First-principles data

Formula  Symmetry  Case  Functional  Remark  Electron affinity [eV]  observed
InAl3N4  Cm  (010) surface, 8.0 Å film  DFT (PBEsol)  -  3.9  -
SnGeSb$_{4}$Te$_{8}$  -  sheet  SCAN  doubtful  4.3  -
wurtzite ZnTe(11$\bar{2}$0) surface  -  8.5 Å thick layer  HSE06@PBE  -  2.8  ZnTe (F-43m): electron affinity 3.53 eV
alpha-Ge(0 0 1) surface  -  H-passivated thin film, t = 14.4 Å  DFT (PBEsol)  -  3.7  -
LuKF4 (11-20)  R-3m, no. 166  t_film = 3.9 Å  hybrid DFT (HSE06)  -  1.2  -
MoSSe  P$\bar{3}$m1  sheet, thickness 1 layer  optB88-vdW  doubtful  4.0  -
HfO2  -  (101) film, about 9 Å thick, with Se for the outermost O  TPSS  -  4.5  -
orthorhombic CsPbBr$_{3}$(0 1 0) surface  Pnma  6.8 Å thick layer  DFT (PBEsol)  -  2.5  -
3C-AlN(1 1 0) surface  -  18.6 Å thick layer  DFT-LDA  -  3.1  AlN (wurtzite, P63mc): electron affinity 1.9 eV (298 K)
GaAlN$_{2}$(0 1 0) surface  Pmc2$_{1}$  16.3 Å thick layer  PBE0@PBE  -  2.8  -
InGaSe$_{2}$  Cm  sheet, number of layers: 2  PBE+D3(BJ)  -  4.3  -
Mg$_{4}$ZnO$_{5}$(1 0 0) surface  C2/m  4.3 Å thick layer  DFT (PBEsol)  -  3.8  -
HfZrO$_{4}$(0 0 1) surface  P2$_{1}$  10.5 Å thick layer  DFT (r2SCAN)  -  1.2  -
Li$_{3}$PS$_{4}$(1 0 0) surface  I$\bar{4}$2m  5.6 Å thick layer  HSE06@PBE  -  2.6  -
wolframite-type ScTaO4  P2/c  (001) surface, 10.1 Å film  DFT-LDA  -  3.8  -
HfZr$_{2}$Se$_{6}$  P$\bar{3}$1m  sheet, number of layers: 2  PBE0@PBE  -  4.5  -
TiSSe  R3m  sheet, thickness 1 layer  DFT (r2SCAN)  -  5.7  -
Al$_{2}$PAs(11$\bar{2}$0) surface  R3m  7.9 Å thick layer  DFT (PBEsol)  -  4.4  -
CsRbCl2  P4/mmm  (110) surface, 10.1 Å film  DFT (PBEsol)  -  1.2  -
tetragonal AgGaS$_{2}$(1 1 0) surface  -  8.2 Å thick layer  PBE+D3  -  4.2  -
CdMgTe$_{2}$(11$\bar{2}$0) surface  P3m1  9.3 Å thick layer  DFT (r2SCAN)  -  3.5  -
ZrPI  -  neutral missing zirconium atom in a sheet, 36-atom host supercell  r²SCAN+rVV10  doubtful  5.1  -
alpha-quartz SiO$_{2}$(0001) surface  -  9.1 Å thick layer  PW91  -  4.6  SiO2 (amorphous): electron affinity 0.9 eV (300 K, approximate)
delafossite AgInO$_{2}$(11$\bar{2}$0) surface  -  8.2 Å thick layer  DFT (PBEsol)  -  4.6  -